DFT results

| Formula | Space group | System | Theory | Remark | Result | lab value |
|---|---|---|---|---|---|---|
| 2H-gold | - | under uniaxial strain of +1% in the [11-20] direction, other dimensions fixed | r²SCAN | without LO-TO splitting | highest zone-center phonon 131 cm⁻¹ | - |
| Pb₃SnSe₃Te | R3m | - | r²SCAN | - | volume 30.3 Å³ per atom | - |
| nickel diantimonide (NiSb₂) | Pnnm | - | r²SCAN | - | volume 21.1 Å³ per atom | volume = 19.00 Å³/atom (diffraction) |
| CrIn₂SbO₈ | Cmmm | - | r2SCAN-L | doubtful: the gap is so narrow that the bands may be inverted | hole mass (harmonic mean over directions) 1.915 m_e | - |
| Fe₂Co₄AlGaC₂ | I4/mmm | - | LDA | doubtful: it includes the strain energy of another functional's geometry | formation energy -0.22 eV per atom | - |
| LiSi₂P₃ | Imm2 | - | TPSS | doubtful: the gap is so narrow that the bands may be inverted | hole mass (harmonic mean over directions) 0.606 m_e | - |
| Cu₅InGe | P4/mmm | - | WC | doubtful: it includes the strain energy of another functional's geometry | formation energy 0.13 eV per atom | - |
| BaSrZn2SiGe | P3m1 | - | LDA | - | volume 24.0 Å³ per atom | - |
| strontium carbonate (SrCO₃) | R3m | - | GGA-PBEsol | - | lowest optical phonon at the zone centre (negative if imaginary) 120.7 cm⁻¹; mean electronic relative permittivity 2.908; long-wavelength refractive index (mean over directions) 1.705; birefringence (extraordinary less ordinary index) -0.209 | SrCO3 (Pnma): refractive index = 1.61 (at 589 nm); SrCO3 (strontianite, Pnma): size of the birefringence = 0.15 (single crystal, at 589 nm) |
| ZrOHI | R-3m | - | rVV10 | - | elastic constant C13 15.95 GPa; elastic constant C33 63.47 GPa; elastic constant C44 9.49 GPa; Poisson's ratio (Hill average) 0.291 | - |
| La₃Bi₂S | Immm | - | HSE | - | calculated band gap 0.00 eV | - |
| Lu₂TaNbSe₈ | P2 | - | HSE | - | density 7.114 g/cm³; mean distance to the nearest neighbour 2.563 Å; lattice constant a 6.484 Å; lattice constant b 6.912 Å; lattice constant c 6.732 Å; β of the conventional cell 103.8 ° | - |
| MoNi | P4/mmm | - | LDA | - | formation energy -0.02 eV per atom | - |
| InHBr | C2/m | - | GGA-PBEsol | - | formation energy -0.44 eV per atom | - |
| BaPdSnSi₂ | I4mm | shear strain of +4.5% between the [001] and [110] directions | MACE-MPA-0 (machine-learned potential) | without LO-TO splitting | highest zone-center phonon 263 cm⁻¹ | - |
| beta-Ge3N4 | P63/m | -1% biaxial strain in the (10-10) plane | GGA-PBEsol | - | static dielectric constant 10.2 | Ge3N4 (amorphous): static permittivity = 8 (CVD film) |
| HgZnSSe | R3m | - | GW (G₀W₀@r2SCAN) | - | calculated smallest direct gap 0.519 eV | - |
| Ag₂CdZrTe₄ | I-42m | - | revTPSS | - | hole mass (harmonic mean over directions) 0.783 m_e | - |
| CrNi₃Zn₂ | P4/mmm | - | r2SCAN+rVV10 | - | density of states within about 0.2 eV of the Fermi level 0.650 states/eV per atom | - |
| Al₂NP | P-4m2 | under uniaxial strain of -2.4% in the [100] direction, other dimensions fixed | LDA | - | energy relative to the unstrained cell 5.379 meV/atom; uniaxial stress, positive in tension -4.926 GPa; Drude plasma energy (mean over directions) 2.041 eV; resistivity times mean free path, ρλ (mean over directions) 56.49 10⁻¹⁶ Ω m² | - |
| Ag₂LiRhH₆ | Fm-3m | - | LDA | - | static dielectric constant 25.0 | - |
| MoIr | Cmmm | - | MS0 | - | density of states within about 0.2 eV of the Fermi level 0.777 states/eV per atom; mean Fermi velocity 4.134 10⁵ m/s | - |
| CaAgSeBr | R-3m | in the unit cell of CaAgSeI | DD-PBE0 | - | calculated band gap 3.19 eV | - |
| As₂O₂Se | I4/mmm | - | LDA | - | volume 14.1 Å³ per atom | - |
| hexagonal Pd2Ge | P-62m | - | r²SCAN | - | volume 15.0 Å³ per atom | - |
| Cs₂SnCl₂I₂ | I4/mmm | under biaxial strain of +1.6% in the (100) plane | HISS+SOC | - | lowest optical phonon at the zone centre (negative if imaginary) -113.4 cm⁻¹ | - |
| ordered PbSe₀.₂₅Te₀.₇₅ | P4/mmm | under biaxial strain of -1.5% in the (110) plane | HSE | - | strain normal to the (110) plane 0.184 % | - |
| ordered SnS₀.₄Te₀.₆ | C2/m | in the unit cell of Ge₅S₂Te₃ | LDA | without LO-TO splitting | highest zone-center phonon 253 cm⁻¹ | - |
| GaAl₆As₇ | R3m | - | vdW-DF3-opt2 | - | formation energy -0.51 eV per atom | - |
| Mo3GaC2 | P63/mmc | - | GGA-PBEsol | - | volume 12.2 Å³ per atom | - |
| AlLaAgIn | F-43m | - | r²SCAN | - | formation energy -0.29 eV per atom | - |
| RbLiTeBr₆ | P312 | - | PET-MAD-S 1.6 (machine-learned potential) | - | volume 36.9 Å³ per atom | - |